With PBEsol, we obtain for a neutral H interstitial in Y3Sb (P1) (32-atom cell) a maximum displacement of a host atom from its unrelaxed position of 0.099 Å.
With HSE06, we obtain for β-TeO3 a calculated max. energy gap near E_F of 2.933 eV and a calculated HOMO-LUMO energy gap ΔE_HL of 2.933 eV. Experiment gives it a band gap of 3.25 eV (VF3-type rhombohedral (phase I, beta-TeO3), powder).
With HSEsol, we obtain for iridium on the tungsten site in monoclinic WAlO4 (C2/m) (1/6 substitution) a calculated max. energy gap near E_F of 1.576 eV, a calculated HOMO-LUMO energy gap ΔE_HL of 1.576 eV, a total spin magnetic moment of the cell of 1 μ_B and a largest local magnetic moment (spin contribution) of 0.503 μ_B.
Calculations on triclinic Cu4Ge2SeS5 (P1) with r²SCAN (remark: doubtful) yield a directionally averaged hole effective mass (harmonic mean) of 0.419 m_e.
With PBEsol, we obtain for the (101) surface of tetragonal NiAlNO (P4/nmm) (d_slab = 9.4 Å) a specific surface energy of 0.73 J m⁻².
Calculations on the (001) surface of tetragonal V3Cu2 (I4/mmm) (d_slab = 13.7 Å) with BLYP (remark: doubtful: it includes the strain energy of another functional's geometry) yield a specific surface energy of 1.59 J m⁻².
Calculations on aluminum on the iron site in tetragonal Fe2GaSi (P4/mmm) (1/16 substitution) with BEEF-vdW (remark: doubtful) yield a total spin magnetic moment of the cell of 0.002 μ_B.
With r2SCAN+SOC, we obtain for the (001) surface of orthorhombic Sc3SeS2 (Immm) (d_slab = 22.2 Å) a vacuum work function of 2.96 eV.
Calculations on a two-dimensional (2D) nanosheet of rhombohedral ZrS2 (R-3m) (thickness 1 layer) with HISS yield a calculated band-gap energy of 2.44 eV. As measured, ZrS2 (P-3m1) has a band gap of 1.68 eV (n-type).
With r²SCAN, we obtain for the (110) surface of cubic K2GeF6 (d_slab = 8.7 Å) an ionisation energy of 9.05 eV.
Calculations on the (010) surface of monoclinic Cs2OsO2F4 (C2/m) (d_slab = 12.6 Å) with HSEsol+SOC yield a calculated band-gap energy of 2.70 eV.
Calculations on zinc on the silver site in tetragonal Zr2AuAg (I4/mmm) (1/8 substitution) with PBEsol yield a substitutional energy of -0.33 eV.